KZn4P3 (R-3m): calculated and measured properties

Lattice constant a. Calculations give 3.987 Å with PBEsol, 4.046 Å with HSE06 and 4.015 Å with r²SCAN. Experiment gives 4.045 Å (200 K, diffraction).

Lattice constant c. Calculations give 33.66 Å with PBEsol, 34.43 Å with HSE06 and 34.22 Å with r²SCAN. Measurements give 34.184 Å (200 K, diffraction).

Volume. Calculations give 19.61 Å³/atom with HSEsol, 20.52 Å³/atom with PET-OMat-S (machine-learned potential), 20.65 Å³/atom with MACE-MPA-0 (machine-learned potential), 20.56 Å³/atom with LAK, 19.43 Å³/atom with PBEsol, 18.63 Å³/atom with PBEsol+D3(BJ), 19.43 Å³/atom with PET-OMat-S+D3(BJ) (machine-learned potential), 19.92 Å³/atom with r²SCAN, 19.48 Å³/atom with MACE-MPA-0+D3(BJ) (machine-learned potential), 20.42 Å³/atom with HSE12s, 20.48 Å³/atom with PBE, 19.62 Å³/atom with r2SCAN+rVV10 and 20.33 Å³/atom with HSE06. In the lab it is 20.19 Å³/atom (200 K, diffraction).